Formula, Space group, measured, Method, Volume [Å³/atom]
trigonal Li2PdBr6, P-31m, -, rev-vdW-DF2, 25
Pd2Cu2Zn3Sn, R-3m, -, GGA-PBEsol, 14
trigonal Rb2KH2(BH4), P3m1, -, r2SCAN+rVV10, 18
hexagonal Sc3Zr3CuPb2, P-62m, -, GGA-PBE, 23
orthorhombic Li2Si7O15, Aem2, -, r2SCAN+rVV10, 13
trigonal Pd3C2O2, P-31m, -, r2SCAN+rVV10, 15
tetragonal Ti3Ni4Sb4, I-42m, -, r²SCAN, 18
rhombohedral Hf2In5C, R-3m, -, r2SCAN+rVV10, 21
cubic LiNi2Al, Fm-3m, -, GGA-PBEsol, 11
tetragonal AtCl4, I41/amd, -, r2SCAN+rVV10, 30
tetragonal calcium titanium trioxide (CaTiO3), P4/mbm, "CaTiO3 (Pnma): volume 11.18 Å³/atom (298 K, diffraction)", r²SCAN, 11
monoclinic La4OsBr4, C2/c, -, r²SCAN, 34
rhombohedral RbLi2Re3O12, R-3, -, r²SCAN, 17
orthorhombic dirubidium peroxide (Rb2O2), Immm, -, r²SCAN, 22
hexagonal Mg2W3O8, P63mc, -, r²SCAN, 11
GaCrO3, R3c, -, r2SCAN+U+rVV10, 10